Calculated properties

Compound & Symmetry & Case & lab value & Theory & Remark & Result \\
\hline
CdSiSeTe$_{2}$ & R3m & -3.6% (0001) biaxial strain, out-of-plane dimension fixed & - & rVV10 & - & mean biaxial stress (tension positive) -4.396 GPa \\
ordered Sn$_{0.5}$Ge$_{0.25}$Si$_{0.25}$ & Pmm2 & (001) plane strained biaxially by +1% & - & PET-OMat-S (machine-learned potential) & without LO-TO splitting & maximum zone-center phonon frequency (no LO-TO splitting) 320 1/cm \\
ordered Sn$_{0.25}$Si$_{0.75}$ & P2$_{1}$/m & - & - & r2SCAN meta-GGA & - & electronic DOS in a window of about ±0.2 eV centered on the Fermi energy 0.137 states/eV per atom \\
LaSbFe2O6 & R32 & - & - & DFT (PBE) & doubtful: it includes the strain energy of another functional's geometry & ΔE$_{f}$ -1.76 eV atom⁻¹ \\
YTaO$_{4}$ & P$\bar{4}$m2 & under an applied pressure of 4 GPa & YTaO4 (P2/c): optical gap = 5.1 eV (at an unstated temperature, from absorption and luminescence, on a powder) & DFT-LDA & - & computed VBM–CBM gap 2.30 eV \\
In$_{2}$PF & P4/nmm & - & - & SevenNet-l3i5 (machine-learned potential) & - & lowest zone-center optical phonon frequency (negative if imaginary) 11.06 1/cm \\
WTiSSe$_{3}$ & P3m1 & (0001) plane strained biaxially by -1.5% & - & GFN1-xTB (tight binding) & - & electronic DOS in a window of about ±0.2 eV centered on the Fermi energy 0.278 states/eV per atom; ΔE vs. the undeformed cell 3.902 meV atom⁻¹; mean biaxial stress (tension positive) -2.482 GPa \\
LaMg3Si2 & P6/mmm & - & - & DFT (PBEsol) & - & ΔE$_{f}$ -0.21 eV atom⁻¹ \\
InY$_{4}$AlN$_{6}$ & P3m1 & - & - & PET-OMat-S (machine-learned potential) & - & elastic constant C$_{44}$ 48.65 GPa; isotropic Poisson ratio (VRH) 0.359; aggregate compressional wave velocity V$_{P}$ 5.904 km s⁻¹; aggregate shear-wave velocity V$_{S}$ 2.766 km s⁻¹; Debye temperature Θ$_{D}$ from the average sound velocity 363.1 K \\
VW$_{2}$SiGe$_{5}$ & Cm & - & - & DFT (PBEsol) & - & ΔE$_{f}$ -0.16 eV atom⁻¹ \\
orthorhombic SrZrO$_{3}$ & Pnma & (001) plane strained biaxially by +2.25% & - & DFT (PBEsol) & - & longest O–X distance (X = first-shell neighbor) 2.128 Å; strain perpendicular to the (001) plane -1.841 % \\
TiNbN$_{2}$ & P2/m & - & - & DFT-LDA & - & electronic DOS in a window of about ±0.4 eV centered on the Fermi energy 0.417 states/eV per atom \\
chalcopyrite CuInSe2 & I-42d & at 0.5 GPa & CuInSe2 (I-42d) at ambient pressure: volume = 24.30 Å³/atom (293 K, diffraction) & DFT-LDA & - & average volume per atom 23.5 Å3/atom \\
wurtzite MgO & P6$_{3}$mc & +2.4% strain along the [0001] axis, no transverse cell relaxation & unstrained MgO (magnesia, Fm-3m): band gap = 7.8 eV & GW (G0W0@PBE) & - & computed minimum vertical band gap 5.595 eV \\
ScVH$_{2}$ & Pmmm & - & - & r2SCAN meta-GGA & - & electronic DOS in a window of about ±0.2 eV centered on the Fermi energy 0.474 states/eV per atom; Fermi velocity averaged over the Fermi surface 2.866 10⁵ m/s \\
ordered ZnS$_{0.75}$Te$_{0.25}$ & P3m1 & - & - & MACE-MPA-0 (machine-learned potential) & - & bulk modulus 57 GPa \\
Hf$_{2}$TiVO$_{8}$ & P2/m & - & - & SevenNet-0 (machine-learned potential) & - & isotropic shear modulus μ (Hill approximation) 85.57 GPa; Young's modulus (Voigt–Reuss–Hill average) 227.0 GPa; isotropic Poisson ratio (VRH) 0.326; aggregate compressional wave velocity V$_{P}$ 6.911 km s⁻¹; aggregate shear-wave velocity V$_{S}$ 3.510 km s⁻¹; Debye temperature Θ$_{D}$ from the average sound velocity 516.9 K \\
YScGaN$_{3}$ & Cm & (001) plane strained biaxially by +3% & - & PET-MAD-S 1.6+D3(BJ) (machine-learned potential) & - & ΔE vs. the undeformed cell 22.84 meV atom⁻¹; mean biaxial stress (tension positive) 9.578 GPa \\
Zr$_{2}$NbWC$_{4}$ & C2/m & +2.4% strain along the [100] axis, no transverse cell relaxation & - & DFT (PBEsol) & - & electronic DOS in a window of about ±0.2 eV centered on the Fermi energy 0.315 states/eV per atom; ΔE vs. the undeformed cell 10.48 meV atom⁻¹; stress along the uniaxial loading direction (positive for tension) 12.19 GPa \\
MnFeAl2Sn2 & P-4m2 & -3.6% biaxial strain in the (001) plane, other dimensions held & - & r²SCAN+rVV10 & - & electronic DOS in a window of about ±0.2 eV centered on the Fermi energy 0.333 states/eV per atom; spin polarization near the Fermi level 33.86 %; maximum local spin moment 2.584 Bohr magnetons \\
Pb$_{2}$SbNbO$_{6}$ & Amm2 & - & - & DFT (PBEsol) & - & longest Nb–X distance (X = first-shell neighbor) 1.924 Å \\
ordered Ti$_{0.5}$Hf$_{0.5}$Si$_{2}$ & F222 & - & - & MACE-MPA-0 (machine-learned potential) & - & isotropic shear modulus μ (Hill approximation) 94.69 GPa; Young's modulus (Voigt–Reuss–Hill average) 235.7 GPa \\
alpha-GaN & - & (0001) plane strained biaxially by +2% & - & GFN1-xTB (tight binding) & - & lowest zone-center optical phonon frequency (negative if imaginary) 95.91 1/cm \\
CsKAgInCl$_{6}$ & P4/nmm & - & - & HSE06@PBE & - & computed minimum vertical band gap 2.230 eV \\
TaNb3O8 & P2/m & - & - & DFT (PBE) & - & electronic DOS in a window of about ±0.4 eV centered on the Fermi energy 0.606 states/eV per atom \\
normal spinel Mg$_{2}$SnO$_{4}$ & Fd$\bar{3}$m & - & - & WC & - & lowest zone-center optical phonon frequency (negative if imaginary) 141.2 1/cm \\
ZrSeTe & - & sheet & - & HSE06 hybrid DFT & - & computed minimum vertical band gap 1.375 eV \\
Sc$_{2}$Ni$_{2}$SnTe & R3m & - & - & PET-OMat-S (machine-learned potential) & without LO-TO splitting & maximum zone-center phonon frequency (no LO-TO splitting) 245 1/cm \\
AgAlOSe & Pmm2 & under an applied pressure of 1.5 GPa & - & PBE+D3(BJ) & - & Fermi velocity averaged over the Fermi surface 5.378 10⁵ m/s \\
SnGe$_{2}$O$_{6}$ & C2 & (010) plane strained biaxially by -1% & - & DFT-LDA & doubtful: it relaxed to a cell whose proportions differ from the given one's by over 8% & electron band mass 0.33 mₑ \\
Ti3VSi8 & C222 & +2% biaxial strain in the (001) plane, other dimensions held & - & DFT (PBEsol) & - & avg. NN distance r$_{NN}$ 2.531 Å; shortest center-to-vertex distance in the Ti coordination polyhedron 2.552 Å; longest Ti–X distance (X = first-shell neighbor) 2.806 Å \\
massicot (PbO) & - & - & volume = 19.30 Å³/atom (diffraction) & CHGNet 0.3.0+D3(BJ) (machine-learned potential) & - & average volume per atom 18.9 Å3/atom \\